Simulation summary

| crystal | symmetry | case | lab value | functional | remark | result |
|---|---|---|---|---|---|---|
| lanthanum tantalate (LaTaO4) | Cmcm, no. 63 | - | - | DFT (r2SCAN) | - | magnetic moment 0.00 μB per atom |
| KCr3O8 | C2/m, no. 12 | - | - | hybrid DFT (HSE06) | - | calculated band gap 3.05 eV |
| K3Na4Fe2S6 | C2/m | - | - | DFT (r2SCAN) | - | volume 24.7 Å³ per atom |
| rocksalt erbium bismuthide | - | - | - | hybrid DFT (HSE06) | 4f levels left out | calculated band gap 0.00 eV |
| CoFe3O6 | R3, no. 146 | - | - | r2SCAN+rVV10 | - | volume 9.5 Å³ per atom |
| Ta2Te3 | C2/m | no spin | Ta2Te3 (C2/m): volume = 25.83 Å³/atom (diffraction) | r2SCAN+rVV10 | - | volume 26.5 Å³ per atom |
| RbCd(CO3)F | P-6c2, no. 188 | - | band gap = 5.35 eV (optical absorption edge) | hybrid DFT (HSE06) | - | calculated band gap 5.00 eV |
| TmMn4Ge | Cmcm, no. 63 | - | - | DFT (r2SCAN) | - | density 7.57 g/cm³; energy above competing phases 34 meV/atom; states at Fermi level 0.47 per eV per atom |
| Ba2CrF6 | P4/mbm, no. 127 | - | - | DFT (r2SCAN) | - | volume 19.9 Å³ per atom |
| ThPt3B | P4mm, no. 99 | - | - | DFT-PBE | - | formation energy -0.93 eV per atom |
| Sr2OTe | P4/nmm, no. 129 | - | - | hybrid DFT (HSE06) | - | formation energy -2.36 eV per atom |
| Li2TeI4 | Cmcm | - | - | hybrid DFT (HSE06) | - | calculated least direct gap 1.70 eV |
| CrRh | Pmma, no. 51 | - | - | DFT (r2SCAN) | - | magnetic moment 0.00 μB per atom |
| CrMoN2 | R3m, no. 160 | - | - | DFT (r2SCAN) | - | density 7.66 g/cm³; cohesive energy 5.30 eV/atom; states at Fermi level 0.25 per eV per atom |
| Fe2O2(OH)Cl | Pmn21, no. 31 | - | - | r2SCAN+U+rVV10 | - | magnetic moment 0.00 μB per atom |
| L21 Au2HfIn | - | - | - | DFT (r2SCAN) | - | magnetic moment 0.00 μB per atom |